Calculated properties

| compound | symmetry | case | functional | remark | result | measured |
|---|---|---|---|---|---|---|
| ordered Mg0.8Zn0.2Se | No. 4 | temperature: 300, grain: 20 | Boltzmann equation in the hybrid HSE06 | - | average κL at 300 K (HSE06, BTE) 11.82 W m-1 K-1; κL along the lowest-κ direction at 300 K (HSE06, BTE) 10.91 W m-1 K-1; ratio of maximum to minimum directional lattice thermal conductivity at 300 K from the Boltzmann transport equation with HSE06 1.17; avg. phonon linewidth/frequency (300 K, BTE, HSE06) 0.88 %; ratio of coherences' conductivity κC to total lattice thermal conductivity at 300 K (Boltzmann equation, HSE06) 1.70 %; HSE06 mean lattice thermal conductivity κ_lat at 300 K including boundary scattering in 20 nm grains 2.9 W m-1 K-1 | - |
| MgGeTeO6 | No. 163 | temperature: 300 | Boltzmann equation in the hybrid HSE06 | - | average κL at 300 K (HSE06, BTE) 11.50 W m-1 K-1; κL along the lowest-κ direction at 300 K (HSE06, BTE) 5.86 W m-1 K-1; ratio of maximum to minimum directional lattice thermal conductivity at 300 K from the Boltzmann transport equation with HSE06 2.45; avg. phonon linewidth/frequency (300 K, BTE, HSE06) 1.24 %; ratio of coherences' conductivity κC to total lattice thermal conductivity at 300 K (Boltzmann equation, HSE06) 2.89 % | - |
| half-Heusler NbCoSn | - | temperature: 300 | Boltzmann equation in the hybrid HSE06 | - | average κL at 300 K (HSE06, BTE) 23.90 W m-1 K-1; κL along the lowest-κ direction at 300 K (HSE06, BTE) 23.90 W m-1 K-1; ratio of maximum to minimum directional lattice thermal conductivity at 300 K from the Boltzmann transport equation with HSE06 1.00; avg. phonon linewidth/frequency (300 K, BTE, HSE06) 0.57 %; ratio of coherences' conductivity κC to total lattice thermal conductivity at 300 K (Boltzmann equation, HSE06) 0.56 % | thermal conductivity = 10.8 W/(m K) (polycrystal, 95% dense, 295 K, less the electrons' part, laser flash) |
| Ca2Y2O5 | No. 64 | temperature: 300 | Boltzmann equation in the hybrid HSE06 | - | average κL at 300 K (HSE06, BTE) 3.05 W m-1 K-1; κL along the lowest-κ direction at 300 K (HSE06, BTE) 2.67 W m-1 K-1; ratio of maximum to minimum directional lattice thermal conductivity at 300 K from the Boltzmann transport equation with HSE06 1.22; avg. phonon linewidth/frequency (300 K, BTE, HSE06) 4.02 %; ratio of coherences' conductivity κC to total lattice thermal conductivity at 300 K (Boltzmann equation, HSE06) 23.95 % | - |
| YbSe2 | No. 140 | temperature: 300 | Boltzmann equation in the hybrid HSE06 | - | average κL at 300 K (HSE06, BTE) 2.53 W m-1 K-1; κL along the lowest-κ direction at 300 K (HSE06, BTE) 2.33 W m-1 K-1; ratio of maximum to minimum directional lattice thermal conductivity at 300 K from the Boltzmann transport equation with HSE06 1.13; avg. phonon linewidth/frequency (300 K, BTE, HSE06) 2.49 %; ratio of coherences' conductivity κC to total lattice thermal conductivity at 300 K (Boltzmann equation, HSE06) 4.30 % | - |
| Ba3Sn2 | P4/mbm | temperature: 300 | Boltzmann equation in the hybrid HSE06 | without scattering by electrons; metallic, and in good metals electrons carry most of the heat; the lattice part leaves out scattering by electrons, so may be too high | average κL at 300 K (HSE06, BTE) 0.81 W m-1 K-1; smallest principal value of the lattice thermal conductivity tensor at 300 K (HSE06) 0.79 W m-1 K-1; ratio of the largest to the smallest principal lattice thermal conductivity at 300 K calculated with the HSE06 hybrid functional 1.06 | - |
| Mg2GaSbO6 | No. 146 | temperature: 300 | Boltzmann equation in the hybrid HSE06 | - | average κL at 300 K (HSE06, BTE) 11.76 W m-1 K-1; κL along the lowest-κ direction at 300 K (HSE06, BTE) 11.26 W m-1 K-1; ratio of maximum to minimum directional lattice thermal conductivity at 300 K from the Boltzmann transport equation with HSE06 1.13; avg. phonon linewidth/frequency (300 K, BTE, HSE06) 1.27 %; ratio of coherences' conductivity κC to total lattice thermal conductivity at 300 K (Boltzmann equation, HSE06) 2.55 % | - |
| Cd2BeTe3 | No. 36 | temperature: 300 | Boltzmann equation in the hybrid HSE06 | - | average κL at 300 K (HSE06, BTE) 5.03 W m-1 K-1; κL along the lowest-κ direction at 300 K (HSE06, BTE) 4.76 W m-1 K-1; ratio of maximum to minimum directional lattice thermal conductivity at 300 K from the Boltzmann transport equation with HSE06 1.12; avg. phonon linewidth/frequency (300 K, BTE, HSE06) 0.91 %; ratio of coherences' conductivity κC to total lattice thermal conductivity at 300 K (Boltzmann equation, HSE06) 1.35 % | - |
| CuNbO3F | No. 2 | temperature: 300 | Boltzmann equation in the hybrid HSE06 | without scattering by spins | average κL at 300 K (HSE06, BTE) 5.42 W m-1 K-1; κL along the lowest-κ direction at 300 K (HSE06, BTE) 2.37 W m-1 K-1; ratio of maximum to minimum directional lattice thermal conductivity at 300 K from the Boltzmann transport equation with HSE06 3.01 | - |
| bismuth magnesium titanate | No. 146 | temperature: 300 | Boltzmann equation in the hybrid HSE06 | - | average κL at 300 K (HSE06, BTE) 2.33 W m-1 K-1; κL along the lowest-κ direction at 300 K (HSE06, BTE) 2.21 W m-1 K-1; ratio of maximum to minimum directional lattice thermal conductivity at 300 K from the Boltzmann transport equation with HSE06 1.08; avg. phonon linewidth/frequency (300 K, BTE, HSE06) 5.91 %; ratio of coherences' conductivity κC to total lattice thermal conductivity at 300 K (Boltzmann equation, HSE06) 26.24 % | - |
| LaMoO3 | No. 62 | temperature: 300 | Boltzmann equation in the hybrid HSE06 | without scattering by spins | average κL at 300 K (HSE06, BTE) 5.16 W m-1 K-1; smallest principal value of the lattice thermal conductivity tensor at 300 K (HSE06) 4.83 W m-1 K-1; ratio of maximum to minimum directional lattice thermal conductivity at 300 K from the Boltzmann transport equation with HSE06 1.13 | - |
| alpha-gallium phosphate | No. 152 | temperature: 300 | Boltzmann equation in the hybrid HSE06 | - | average κL at 300 K (HSE06, BTE) 2.62 W m-1 K-1; κL along the lowest-κ direction at 300 K (HSE06, BTE) 2.14 W m-1 K-1; ratio of maximum to minimum directional lattice thermal conductivity at 300 K from the Boltzmann transport equation with HSE06 1.68; avg. phonon linewidth/frequency (300 K, BTE, HSE06) 3.68 %; ratio of coherences' conductivity κC to total lattice thermal conductivity at 300 K (Boltzmann equation, HSE06) 15.46 % | - |
| titanium trisulfide | No. 11 | temperature: 300 | Boltzmann equation in the hybrid HSE06+D3 | - | average κL at 300 K (HSE06, BTE) 10.99 W m-1 K-1; κL along the lowest-κ direction at 300 K (HSE06, BTE) 2.34 W m-1 K-1; ratio of maximum to minimum directional lattice thermal conductivity at 300 K from the Boltzmann transport equation with HSE06 8.26; avg. phonon linewidth/frequency (300 K, BTE, HSE06) 1.70 %; ratio of coherences' conductivity κC to total lattice thermal conductivity at 300 K (Boltzmann equation, HSE06) 2.00 % | thermal conductivity = 3.7 W/(m K) (polycrystal, 95% dense, 325 K, laser flash diffusivity) |
| dolomite-type SrMg(CO3)2 | - | temperature: 300 | Boltzmann equation in the hybrid HSE06 | - | average κL at 300 K (HSE06, BTE) 2.96 W m-1 K-1; κL along the lowest-κ direction at 300 K (HSE06, BTE) 2.45 W m-1 K-1; ratio of maximum to minimum directional lattice thermal conductivity at 300 K from the Boltzmann transport equation with HSE06 1.31; avg. phonon linewidth/frequency (300 K, BTE, HSE06) 3.93 %; ratio of coherences' conductivity κC to total lattice thermal conductivity at 300 K (Boltzmann equation, HSE06) 12.41 % | - |
| silicon monoselenide | No. 36 | temperature: 300 | Boltzmann equation in the hybrid HSE06+D3 | - | average κL at 300 K (HSE06, BTE) 11.48 W m-1 K-1; κL along the lowest-κ direction at 300 K (HSE06, BTE) 1.67 W m-1 K-1; ratio of maximum to minimum directional lattice thermal conductivity at 300 K from the Boltzmann transport equation with HSE06 10.85; avg. phonon linewidth/frequency (300 K, BTE, HSE06) 1.20 %; ratio of coherences' conductivity κC to total lattice thermal conductivity at 300 K (Boltzmann equation, HSE06) 0.00 % | - |
| barium metasilicate | No. 166 | temperature: 300 | Boltzmann equation in the hybrid HSE06 | - | average κL at 300 K (HSE06, BTE) 4.14 W m-1 K-1; κL along the lowest-κ direction at 300 K (HSE06, BTE) 3.28 W m-1 K-1; ratio of maximum to minimum directional lattice thermal conductivity at 300 K from the Boltzmann transport equation with HSE06 1.78; avg. phonon linewidth/frequency (300 K, BTE, HSE06) 5.02 %; ratio of coherences' conductivity κC to total lattice thermal conductivity at 300 K (Boltzmann equation, HSE06) 15.51 % | - |
| lead(IV) sulfide | No. 186 | temperature: 300 | Boltzmann equation in the hybrid HSE06+D3 | - | average κL at 300 K (HSE06, BTE) 4.17 W m-1 K-1; κL along the lowest-κ direction at 300 K (HSE06, BTE) 1.74 W m-1 K-1; ratio of maximum to minimum directional lattice thermal conductivity at 300 K from the Boltzmann transport equation with HSE06 3.08; avg. phonon linewidth/frequency (300 K, BTE, HSE06) 3.64 %; ratio of coherences' conductivity κC to total lattice thermal conductivity at 300 K (Boltzmann equation, HSE06) 3.04 % | - |
| ZrSnTe4 | No. 36 | temperature: 300 | Boltzmann equation in the hybrid HSE06+D3 | k-mesh untested | average κL at 300 K (HSE06, BTE) 3.16 W m-1 K-1; κL along the lowest-κ direction at 300 K (HSE06, BTE) 1.37 W m-1 K-1; ratio of maximum to minimum directional lattice thermal conductivity at 300 K from the Boltzmann transport equation with HSE06 4.24 | - |
| CdZn2Te3 | No. 9 | temperature: 300 | Boltzmann equation in the hybrid HSE06 | - | average κL at 300 K (HSE06, BTE) 6.44 W m-1 K-1; κL along the lowest-κ direction at 300 K (HSE06, BTE) 6.07 W m-1 K-1; ratio of maximum to minimum directional lattice thermal conductivity at 300 K from the Boltzmann transport equation with HSE06 1.13; avg. phonon linewidth/frequency (300 K, BTE, HSE06) 1.12 %; ratio of coherences' conductivity κC to total lattice thermal conductivity at 300 K (Boltzmann equation, HSE06) 1.76 % | - |
| KGdS2 | R-3m | temperature: 300 | Boltzmann equation in the hybrid HSE06 | without scattering by spins | average κL at 300 K (HSE06, BTE) 3.92 W m-1 K-1; κL along the lowest-κ direction at 300 K (HSE06, BTE) 2.06 W m-1 K-1; ratio of maximum to minimum directional lattice thermal conductivity at 300 K from the Boltzmann transport equation with HSE06 2.36 | - |
| CsAcNb2O7 | No. 123 | temperature: 300 | Boltzmann equation in the hybrid HSE06 | - | average κL at 300 K (HSE06, BTE) 2.86 W m-1 K-1; κL along the lowest-κ direction at 300 K (HSE06, BTE) 0.83 W m-1 K-1; ratio of maximum to minimum directional lattice thermal conductivity at 300 K from the Boltzmann transport equation with HSE06 4.67; avg. phonon linewidth/frequency (300 K, BTE, HSE06) 4.55 %; ratio of coherences' conductivity κC to total lattice thermal conductivity at 300 K (Boltzmann equation, HSE06) 13.48 % | - |
| LaTiSbO6 | No. 149 | temperature: 300 | Boltzmann equation in the hybrid HSE06 | - | average κL at 300 K (HSE06, BTE) 5.30 W m-1 K-1; κL along the lowest-κ direction at 300 K (HSE06, BTE) 4.41 W m-1 K-1; ratio of maximum to minimum directional lattice thermal conductivity at 300 K from the Boltzmann transport equation with HSE06 1.30; avg. phonon linewidth/frequency (300 K, BTE, HSE06) 1.87 %; ratio of coherences' conductivity κC to total lattice thermal conductivity at 300 K (Boltzmann equation, HSE06) 4.30 % | - |
| wurtzite GaN | P63mc | temperature: 300 | Boltzmann equation in the hybrid HSE06 | - | average κL at 300 K (HSE06, BTE) 235.82 W m-1 K-1; κL along the lowest-κ direction at 300 K (HSE06, BTE) 232.70 W m-1 K-1; ratio of maximum to minimum directional lattice thermal conductivity at 300 K from the Boltzmann transport equation with HSE06 1.02; avg. phonon linewidth/frequency (300 K, BTE, HSE06) 0.18 %; ratio of coherences' conductivity κC to total lattice thermal conductivity at 300 K (Boltzmann equation, HSE06) 0.03 % | thermal conductivity = 2.3 W/(cm K) (wurtzite) |
| BaZr2O5 | No. 12 | temperature: 300 | Boltzmann equation in the hybrid HSE06 | - | average κL at 300 K (HSE06, BTE) 1.63 W m-1 K-1; κL along the lowest-κ direction at 300 K (HSE06, BTE) 1.17 W m-1 K-1; ratio of maximum to minimum directional lattice thermal conductivity at 300 K from the Boltzmann transport equation with HSE06 1.88; avg. phonon linewidth/frequency (300 K, BTE, HSE06) 5.90 %; ratio of coherences' conductivity κC to total lattice thermal conductivity at 300 K (Boltzmann equation, HSE06) 40.20 % | - |